Computed values

Crystal  Space group  System  Functional  Remark  Result  expt.
chalcopyrite cadmium tin arsenide  -  (110) in-plane biaxial strain of -0.8%  PBEsol  -  calculated energy band gap 0.00 eV  unstrained CdSnAs2 (chalcopyrite, I-42d): band gap 0.26 eV (0 K)
Ca1 In1 La2 N1  P4/mmm  -  HSE06  without LO-TO splitting  highest phonon wavenumber at q = 0 (without LO–TO splitting) 298 cm-1  -
H1 S1 Y1  P-6m2  (11-20) in-plane biaxial strain of +0.8%  r2SCAN  -  calculated energy band gap 2.25 eV  -
TiNbSi4  P-1  -  vdW-DF  doubtful: it includes the strain energy of another functional's geometry  ΔH_f -0.28 eV atom⁻¹  -
Nb2 Pd3 Pt1 Ti6  I4mm  -  GAM  -  V/N 16.6 Å3/atom  -
Ca1 Se1 Sr1 Te1  R3m  -  M08-SO  -  calculated energy band gap 4.26 eV  -
SrAuZnGa  R3m  -  BEEF-vdW  -  min. optical phonon freq. at Γ (imag. as negative) 51.17 cm-1  -
IrSnSe  P21/c  -  SOGGA11  -  hole conductivity effective mass (directional harmonic mean) 0.321 m₀  -
Al4PAs2Sb  P-42m  -  GFN1-xTB (tight binding)  -  min. optical phonon freq. at Γ (imag. as negative) 28.25 cm-1  -
Al3 Ge1  Pm-3m  -  PBEsol  -  average DOS within approximately ±0.2 eV of the Fermi level 0.437 states/eV per atom; direction-averaged Drude plasma frequency 12.12 eV; ⟨ρλ⟩ (orientational average) 5.076 10⁻¹⁶ Ω m²  -
Ga2 Se3 Te1 Tl2  R3m  (0001) in-plane biaxial strain of +1.6%  PET-OMat-S+D3(BJ) (machine-learned potential)  -  min. optical phonon freq. at Γ (imag. as negative) 19.49 cm-1  -
NbMoRuPt  Pmmm  -  OFR2  -  V/N 15.1 Å3/atom  -
Ge6S2SeTe3  C2/m  -  r2SCAN  -  V/N 23.4 Å3/atom  -
Ba4SeS3I4  C2  -  r2SCAN  doubtful  CBM effective mass 0.75 m₀  -
MgAl2S4  P-42m  -  DD-RSH-CAM  -  calculated energy band gap 4.90 eV  MgAl2S4 (Pnma): band gap 4.14 eV (single crystal, 300 K, optical energy gap)
La2AuSi3  P-6m2  -  PBEsol  doubtful  EPC constant λ 0.691  -
Co3 Rh1 Ru2 Ta2  C2/m  -  HISS+SOC  -  average DOS within approximately ±0.2 eV of the Fermi level 0.447 states/eV per atom  -
Rb2Li4PSb  Pmm2  -  r2SCAN  -  V/N 26.5 Å3/atom  -
PbCdSe2  P3m1  -  r²SCAN+rVV10  -  hole conductivity effective mass (directional harmonic mean) 0.871 m₀  -
Ag3 F7 Ti1  R3m  +1% uniaxial deformation along [11-20]  r²SCAN+rVV10  -  strain energy per atom 0.202 meV/atom; σ (uniaxial, tension positive) 0.498 GPa  -
Ca1 O8 Te1 Zr2  Cmmm  -  LDA  -  calculated minimum direct band gap 2.530 eV  -
Al2CO  R-3m  +0.75% biaxial strain in the (10-10) plane  GW (G0W0@r²SCAN)  -  calculated minimum direct band gap 2.062 eV  -
Ca1 Sb1 Sn2  P4/mmm  (001) in-plane biaxial strain of -3%  r2SCAN  doubtful  Fermi-surface average of v_F 8.108 10⁵ m/s; strain energy per atom 12.52 meV/atom  -
Al2 Co1 Cu1  Cmme  in the IrCuAl2 lattice  HSE06  -  average DOS within approximately ±0.2 eV of the Fermi level 0.082 states/eV per atom  -
In3 La1 Ni1  I-4m2  -  rMS-RPBEl  -  ΔH_f -0.28 eV atom⁻¹  -
Ge1 Mg2 N4 Sn1  I-4  -  HSE06  -  CBM effective mass 0.22 m₀  -
I6 Na2 Pt1  R-3  -1.5% uniaxial deformation along [11-20]  rVV10  without LO-TO splitting  highest phonon wavenumber at q = 0 (without LO–TO splitting) 164 cm-1  -
Al2 Ir1  P-62m  -  PBEsol  -  bulk modulus K 183 GPa  -
CsInW2O8  P-3m1  -1% biaxial strain in the (10-10) plane  HSE06  -  calculated energy band gap 6.35 eV  -
Bi1 Br6 Mg1 Tl1  P312  -  WC  -  hole conductivity effective mass (directional harmonic mean) 2.442 m₀  -
Ag1 Ca1 La1 Se3  P21/m  -  r2SCAN  -  ΔH_f -1.77 eV atom⁻¹  -
Ge4 Se1 Sn2 Te5  P3m1  -  PBEsol  -  V/N 27.0 Å3/atom  -